DFT results

Ga2O3 (Ia-3); DFT-PBEsol; V/N 10.0 Å³/atom; vs measured: Ga2O3 (C2/m): volume = 10.44 Å³/atom (273 K, diffraction)
InGeBi (Cm); hybrid DFT (HSE06); V/N 25.8 Å³/atom
As2Se3 (P-3m1), under 4 GPa pressure; vdW-DF2; V/N 24.6 Å³/atom; vs measured: As2Se3 (P21/c) at ambient pressure: volume = 25.93 Å³/atom (diffraction)
Lu4O (Pm-3m); DFT (LDA); V/N 20.1 Å³/atom
MgZnHgO3 (P2/m); DFT (r2SCAN); V/N 11.9 Å³/atom
CoTe (P63/mmc); optB86b-vdW; V/N 17.3 Å³/atom
langasite-type Ca3Ga3Si2TaO14; DFT (r2SCAN); V/N 12.3 Å³/atom; vs measured: volume = 12.35 Å³/atom (diffraction)
Ga4PAsSb2 (I-4); PET-MAD-S 1.6 (machine-learned potential); V/N 24.9 Å³/atom